Measurements on InAs (Fm-3m) find a bulk modulus of 40.6 GPa (6-coordinate, high-pressure phase). DFT (r2SCAN) predicts that NaCl-type InAs has a compression modulus of 72 GPa.
PET-MAD-S 1.6 (machine-learned potential) predicts that RbAgI2 (No. 164) (under 4 GPa pressure) has a lowest optical phonon frequency at Γ (imaginary shown as negative) of 70.01 cm^-1.
AM05 gives Mg2CuZnO4 (No. 99) a near-Fermi-level density of states (DOS, window half-width ≈ 0.2 eV) of 0.400 states/eV per atom and a maximum local spin moment of 0.000 Bohr magnetons.
DFT (r2SCAN) gives CuAu-ordered CuInS2 (No. 115) (-2% uniaxial strain parallel to [100]) a total energy per atom referenced to zero strain of 2.229 meV per atom and an applied uniaxial stress (σ > 0 for tension) of -1.685 GPa.
When SnSe (Fm-3m) is measured, the volume is 27.27 Å³/atom (diffraction). rev-vdW-DF2 gives β-SnSe (Cmcm) a cell volume per atom of 27 Å³/atom.
revTPSS gives Ni2In-type Mn2Sn (P63/mmc) an E_form of 0.0 eV per atom.
revPBE predicts that ZnMn2S4 (Fd-3m) (remark: doubtful: it includes the strain energy of another functional's geometry) has an E_form of -0.5 eV per atom.
DFT (PBE) predicts that a nanosheet of Mo2S3Se (in-plane εxx = εyy = +0.5%) (remark: doubtful) has an electron affinity of 4.5 eV.
DFT (PBE) gives MgGa2P2 (No. 194) a compression modulus of 68 GPa.
Measurements on SiC (R3m) find a volume of 10.35 Å³/atom (diffraction). GFN1-xTB (tight binding) predicts that 4H-SiC (initial structure: P63mc, variant 2) has a cell volume per atom of 11 Å³/atom.
DFT (PBE) gives Ta2TiC3 (No. 12) (-1.5% uniaxial strain parallel to [100]) a near-Fermi-level density of states (DOS, window half-width ≈ 0.4 eV) of 0.302 states/eV per atom, a total energy per atom referenced to zero strain of 4.442 meV per atom and an applied uniaxial stress (σ > 0 for tension) of -9.148 GPa.
MACE-MPA-0 (machine-learned potential) gives Nb4CdAlC2 (No. 187) a cell volume per atom of 15 Å³/atom.